| formula | symmetry | measured | theory | result |
|---|---|---|---|---|
| manganese rhodium oxide MnRhO₃ | Cc, No. 9 | - | r2SCAN+U | atomic volume 10.4 Å3/atom |
| rubidium lanthanum oxide RbLaO₂ | R3̄m, No. 166 | - | r2SCAN+rVV10 | crystallographic density Dx 5.46 g/cc; energy relative to competing phases -106 meV per atom; cohesive energy of the solid 5.57 eV atom⁻¹ |
| Y-Pt-Ag-In compound Y₃Pt₂AgIn₃ | P6̄2m, No. 189 | - | DFT (r2SCAN) | shear modulus μ 44 GPa; Young modulus 115 GPa |
| rubidium bismuth gold oxide RbBi₂AuO₄ | C2, No. 5 | - | hybrid DFT (HSE06) | total magnetic moment per atom 0.00 μB per atom |
| CrTi2O6 | P42/mnm | - | r2SCAN+U | calculated min. direct gap 0.40 eV |
| LaBiMn2O6 | Imm2 | - | DFT (PBE) | atomic volume 12.2 Å3/atom |
| Sr2Zn2O(BO3)2 | P-6 | - | DFT (r2SCAN) | formation enthalpy -2.54 eV atom⁻¹ |
| LuBO3 | P21 | LuBO3 (R-3c): volume = 11.31 Å³/atom (diffraction) | r2SCANh | atomic volume 10.1 Å3/atom |
| Sc2Mn3Rh | P63/mmc | - | DFT (r2SCAN) | energy relative to competing phases 45 meV per atom; electronic density of states at the Fermi level N(EF) 0.74 per eV per atom |
| Zr3Pd4Bi4 | Cm | - | DFT (PBE) | total magnetic moment per atom 0.00 μB per atom |
| silver gold fluoride AgAuF₄ | I4/mcm, No. 140 | - | hybrid DFT (HSE06) | calculated bandgap 2.52 eV |
| lithium vanadium oxide LiVO₂ | I4₁/amd, No. 141 | - | r2SCAN+U | maximum local magnetic moment 1.47 μ_B; magnetization 0.00 T; E(lowest non-FM order) − E(FM) -42 meV per magnetic atom |
| kalsilite (AlKSiO₄) | P6₃, No. 173 | - | DFT (PBE) | total magnetic moment per atom 0.00 μB per atom |
| Gd-Ga compound GdGa₃ | P6₃/mmc, No. 194 | - | DFT (r2SCAN) | bulk modulus B0 76 GPa |
| ordered MgGe₀.₅Si₀.₅O₃ | R3, No. 146 | - | DFT (r2SCAN) | crystallographic density Dx 4.42 g/cc; energy relative to competing phases 65 meV per atom; cohesive energy of the solid 5.55 eV atom⁻¹ |
| K2CuIO6 | R3 | - | DFT (r2SCAN) | total magnetic moment per atom 0.00 μB per atom |
| silver copper fluoride Ag₃CuF₆ | I4/m, No. 87 | - | DFT (r2SCAN) | crystallographic density Dx 6.21 g/cc; energy relative to competing phases 13 meV per atom; cohesive energy of the solid 3.21 eV atom⁻¹ |
| ScMnNa₃O₃F₂ | P3m1, No. 156 | - | r2SCAN+U | stabilization energy of the most stable spin configuration found, collinear or not, relative to the trial's own configuration 14.9 meV per magnetic atom; noncollinear stabilization energy with the crystal structure held fixed 19.3 meV per magnetic atom; angle between moments on the nearest non-collinearly aligned neighbours 120 degrees; energy lowering from the most stable collinear to a non-collinear spin structure 14.9 meV per magnetic atom; energy gain of noncoplanar order over the lowest coplanar or collinear state 0.0 meV per magnetic atom; EFM − E_min (minimum over collinear and non-collinear orders) 166 meV per magnetic atom |
| potassium palladium silicide KPd₃Si | Pm3̄m, No. 221 | - | DFT (PBE) | atomic volume 20.6 Å3/atom |
| chalcopyrite BeSiAs₂ | I4̄2d, No. 122 | - | r2SCANh | calculated min. direct gap 1.77 eV; crystallographic density Dx 4.12 g/cc; energy relative to competing phases -124 meV per atom |
| GdNiAl | P-62m | - | DFT (r2SCAN) | formation enthalpy -0.55 eV atom⁻¹ |
| zirconium boride ZrB | Pnma, No. 62 | - | DFT (PBE) | formation enthalpy -0.69 eV atom⁻¹ |
| cesium platinum oxide CsPt₂O₃ | P3̄m1, No. 164 | - | GLLB-SC | calculated ΔEg (smallest vertical gap minus band gap, GLLB-SC) 0.13 eV |
| ReFe4Co | P3 | - | DFT (r2SCAN) | formation enthalpy 0.22 eV atom⁻¹ |